Compound & Space group & System & experiment & Functional & Remark & Result \\
\hline
Hf6ZrInN8 & I4/mmm & neutral vacancy on the nitrogen sublattice (next to 6 Hf), 32-site supercell, all Δμ = 0 relative to the elemental phases & - & r²SCAN & doubtful: it includes the strain energy of another functional's geometry & defect formation enthalpy ΔHf 3.6 eV \\
(11-20)-oriented GeSi4C surface & P3m1 & film 5.4 angstroms in thickness & - & PET-OMAD-S (machine-learned potential) & - & specific surface energy 0.9 J/m2 \\
Hf2Au & I4/mmm & - & volume = 20.19 Å³/atom (diffraction) & GGA-PBEsol & - & mean atomic volume 20 Å^3/atom \\
Mg2Hg3STe4 & Cm & neutral Mg vacancy (next to 4 Te), 30-atom cell & - & GGA-PBE & - & mean radial shift ⟨Δr⟩ of the defect's first neighbours (negative if inward) -0.251 angstrom; maximum displacement of a host atom from its unrelaxed position 0.364 angstrom \\
LuCu5 & F-43m & Fe substituting for Cu (16-fold site), 1 in 20 & - & GGA-PBE & - & DOS near EF (about ±0.4 eV) 0.667 states/eV per atom; near-EF spin polarization -25.64 %; net spin magnetization integrated over the cell 2.878 μ_B; maximum local spin moment 2.829 μ_B \\
GaAl4P5 & Cm & neutral vacancy on the phosphorus sublattice (site 3 of 5), 30-site supercell & - & GGA-PBE & doubtful: the moment doesn't fit the electron count, so bands are partly filled on this k-mesh & net spin magnetization integrated over the cell 0.750 μ_B; maximum local spin moment 0.073 μ_B \\
NaLiNb2O6 & R3 & nitrogen-on-oxygen substitution (3-fold site), 1 out of 24 & - & vdW-DF-cx & doubtful: it includes the strain energy of another functional's geometry & ΔE_sub 5.0 eV \\
SiPCl & P1 & tellurium-on-chlorine substitution, 1 out of 10 & - & PBE+D3(BJ) & - & ΔE_sub 1.6 eV \\
MoSSe & - & Cl substituting for Se in a sheet, 14.3% Cl & - & GGA-PBE & - & separation of the outermost nuclei along the surface normal 3.241 angstrom; mean distance between the dopant and its 3 nearest neighbours 2.530 angstrom; change in the in-plane area per atom -0.190 % \\
Sb2STe2 & R3m & two-dimensional crystal, 2-layer stack & - & HSE03 & doubtful & VBM depth below vacuum 4.3 eV \\
Nb4CN2 & I-4m2 & - & - & PET-OMat-S (machine-learned potential) & - & mean atomic volume 12 Å^3/atom \\
TiGeSi & F222 & aluminum-on-germanium substitution, 1 out of 12 & - & GGA-PBE & - & DOS near EF (about ±0.4 eV) 0.400 states/eV per atom \\
InTe & R3m & two-dimensional crystal, 1 ML & - & PBE+D3(BJ) & - & enthalpy of formation -0.2 eV per atom \\
MoP & - & slab model of the (10-10) surface, approx. thickness 8 Å, As instead of the outermost P & - & LDA & - & mean nearest-neighbor separation 2.380 angstrom; separation of the outermost nuclei along the surface normal 7.826 angstrom; minimum distance d_min from a substitution site to any atom in the rest of the slab 2.586 angstrom \\
(001)-oriented theta-Al2O3 surface & - & film 10.9 angstroms in thickness & - & GGA-PBEsol & - & VBM depth below vacuum 6.7 eV \\
(010)-oriented M'-type YTaO4 surface & - & film 16.3 angstroms in thickness & - & GGA-PBE & - & electron affinity χ 3.5 eV \\
WSeS & P-6m2 & V substituting for W (next to 3 S and 3 Se), 8.33% V & - & LDA & doubtful & net spin magnetization integrated over the cell 0.167 μ_B; maximum local spin moment 0.092 μ_B \\
SbVO4 & I-4m2 & - & - & GGA-PBEsol & - & DOS near EF (about ±0.4 eV) 0.402 states/eV per atom; maximum local spin moment 1.525 μ_B \\
iridarsenite (IrAs2) & - & (010)-oriented surface, film 9.1 angstroms in thickness & - & GGA-PBEsol & - & specific surface energy 1.6 J/m2 \\
GeSi11 & P3m1 & neutral germanium self-interstitial, 36-site supercell & - & r²SCAN & - & computed ε(lowest unoccupied) − ε(highest occupied) 0.056 eV \\
WNbO4 & Cmmm & (010) surface, 14.1 Å film & - & PET-MAD-S 1.6 (machine-learned potential) & - & specific surface energy 1.4 J/m2 \\
Cu2InAlO4 & P-3m1 & Si substituting for Al, 1 in 4 & - & GGA-PBEsol & doubtful: it includes the strain energy of another functional's geometry & ΔE_sub 2.8 eV \\
GaAl5N6 & P31m & oxygen-on-nitrogen substitution (site 3 of 3), 16.7% O-doped & - & r²SCAN & doubtful & net spin magnetization integrated over the cell 0.352 μ_B; maximum local spin moment 0.018 μ_B \\
TaNb3O10 & Pm & - & - & SevenNet-0+D3(BJ) (machine-learned potential) & doubtful: it relaxed to a cell whose proportions differ from the given one's by over 8% & mixing energy relative to Ta2O5 and Nb2O5 in the Pbam structure 0.787 meV atom⁻¹ \\
(110)-oriented BeCoNiGe surface & F-43m & film 5.8 angstroms in thickness & - & MACE-MPA-0 (machine-learned potential) & - & specific surface energy 1.4 J/m2 \\
ScGaAl2P4 & P4/mmm & (110) surface, 7.7 Å film & - & LDA & doubtful: it includes the strain energy of another functional's geometry & specific surface energy 0.8 J/m2 \\
Zr2GeSiO8 & I-4 & neutral O vacancy (next to 1 Si), 24-atom cell, from the pure elements & - & SCAN & doubtful: it includes the strain energy of another functional's geometry & defect formation enthalpy ΔHf 6.4 eV \\
(110)-oriented ZrTiSi4 surface & F222 & film 8.6 angstroms in thickness & - & LDA & - & vacuum work function 4.2 eV \\
(110)-oriented PbBi surface & P4/mmm & film 12.5 angstroms in thickness & - & PW91 & doubtful & DOS near EF (about ±0.2 eV) 0.605 states/eV per atom \\
NbTi3O8 & Cmmm & neutral vacancy on the titanium sublattice (site 1 of 2), 24-site supercell, all Δμ = 0 relative to the elemental phases & - & PET-MAD-S 1.6 (machine-learned potential) & - & defect formation enthalpy ΔHf 10.7 eV \\
(110)-oriented body-centered cubic Nb surface & - & film 9.2 angstroms in thickness & - & GGA-PBE & - & DOS near EF (about ±0.2 eV) 1.256 states/eV per atom \\
(100)-oriented RuCoGeSi surface & P21 & film 4.6 angstroms in thickness & - & r²SCAN & doubtful & vacuum work function 4.5 eV \\